With HSE06, we obtain for a neutral native Rh interstitial in tetragonal La$_2$YRh$_4$Sb$_3$ [P$\bar{4}$m2] (30-atom simulation cell) a density of states within about 0.4 eV of the Fermi energy of 0.512 states/eV per atom. With AM05, we obtain for cubic AgAuSn [F$\bar{4}$3m] a density of states within about 0.4 eV of the Fermi energy of 0.382 states/eV per atom. With r2SCAN+rVV10, we obtain for a neutral S antisite on the Se site in monoclinic ordered PtSSe$_{0.5}$Te$_{0.5}$ [P2/m] (24-atom simulation cell) an average outward movement of the atoms coordinating the defect site of -0.030 Å and a largest displacement magnitude among host-lattice atoms of 0.080 Å. With r2SCAN+rVV10, we obtain for a neutral O vacancy in LiGaO2 [I-42d] (32-atom cell, from the pure elements) (remark: doubtful: it includes the strain energy of another functional's geometry) a formation energy E$_f$ of 4.6 eV. With MS0, we obtain for Bi incorporated on the Hg sublattice in montroydite (HgO) (6.25% Bi-doped) a calculated largest spacing between adjacent energy levels near the Fermi level of 0.585 eV and a calculated energy gap between occupied and unoccupied states of 0.000 eV. When undoped HgO (Pnma) is measured, the band gap is 2.2 eV. With MACE-MPA-0 (machine-learned potential), we obtain for a (10$\bar{1}$0)-oriented hexagonal UPtAl surface [P$\bar{6}$2m] (11.9 Å thick layer) a surface energy of 1.6 J/m2. With r2SCAN+rVV10, we obtain for a (11$\bar{2}$0)-oriented rhombohedral Ti$_3$MoC$_4$ surface [R$\bar{3}$m] (4.6 Å thick layer) a work function Φ of 4.2 eV. With PBEsol, we obtain for orthorhombic Ti$_3$MoAlCo [Amm2] an atomic volume of 15 A^3/atom. With HSE06+D3(BJ), we obtain for a neutral W antisite on the Ti site in orthorhombic ordered TiW$_{0.5}$Mo$_{0.5}$S$_4$ [Imm2] (24-atom simulation cell) (remark: doubtful: the average over energy may be far from the value at the Fermi level itself, and can even change the other way) a density of states within about 0.4 eV of the Fermi energy of 0.211 states/eV per atom. With r²SCAN, we obtain for orthorhombic BaSnO$_3$ [Pnma] an atomic volume of 18 A^3/atom. Measurements on BaSnO3 (Pm-3m) find a volume of 13.87 Å³/atom (diffraction). Calculations on tetragonal CuGa$_3$As$_2$Te$_2$ [P$\bar{4}$m2] with PET-MAD-S 1.6+D3(BJ) (machine-learned potential) yield an atomic volume of 25 A^3/atom. With HSE06, we obtain for the (010) surface of LaNi2Al5 [Immm] (17.5 Å film) a calculated band-gap energy of 0.0 eV. Calculations on a (001) thin film of SrPd$_4$Bi$_2$ (thickness t ≈ 11 Å (ordered-cell indices), Sb substitution at the outermost Bi sites) with N12 yield a density of states within about 0.2 eV of the Fermi energy of 0.620 states/eV per atom. Calculations on Ga substituting for Sn in Li2Sn2Se3 [P-1] (1 in 10) with LDA (remark: doubtful: it includes the strain energy of another functional's geometry) yield a ΔE$_{sub}$ of 0.6 eV. Calculations on K2LiGaF6 [Fm-3m] with MS0 yield a calculated largest spacing between adjacent energy levels near the Fermi level of 7.286 eV and a calculated energy gap between occupied and unoccupied states of 7.286 eV. Calculations on a (100)-oriented tetragonal CoPdNi$_2$ surface [I$\bar{4}$m2] (8.9 Å thick layer) with PBEsol yield a net magnetization of 0.9 μ_B/atom. Calculations on a (100)-oriented monoclinic Au$_2$Cu$_8$Si surface [C2/m] (19.0 Å thick layer) with r²SCAN yield a surface energy of 1.5 J/m2. With PET-MAD-S 1.6 (machine-learned potential), we obtain for tetragonal Ag$_3$Cu$_2$ [P4mm] an atomic volume of 15 A^3/atom. With PBEsol, we obtain for a (101) thin film of Zr$_2$TiZn$_3$ (approx. thickness: 12 Å, orientation: {310} (parent cubic basis), substitution: Cd for outermost Zn) a spin polarization near E$_F$ of -12.15 % and a largest on-site spin moment of 0.438 μ_B. Calculations on a (010)-oriented monoclinic ordered LiBr$_{0.5}$I$_{0.5}$ surface [Cm] (6.5 Å thick layer) with LDA (remark: doubtful: it includes the strain energy of another functional's geometry) yield a surface energy of 0.3 J/m2. With r²SCAN, we obtain for Sn incorporated on the vanadium sublattice in orthorhombic Cs$_2$AgVS$_4$ [Fddd] (16.7% Sn-doped) a total magnetization of the cell of 0.991 μ_B and a largest on-site spin moment of 0.080 μ_B. With LDA, we obtain for monoclinic SnMoSe$_3$Te [Pm] a density of states within about 0.2 eV of the Fermi energy of 0.578 states/eV per atom. Calculations on monoclinic Hf$_2$PtSe$_3$Te$_3$ [Cm] with HSE06+D3 yield a calculated lowest direct bandgap of 0.869 eV. With r2SCAN+rVV10, we obtain for Au substituting for Cu (site 1 of 2) in Sc4CoCu3 [P4/mmm] (1 in 12) a density of states within about 0.4 eV of the Fermi energy of 0.653 states/eV per atom, a spin polarization near E$_F$ of 3.01 % and a largest on-site spin moment of 1.286 μ_B.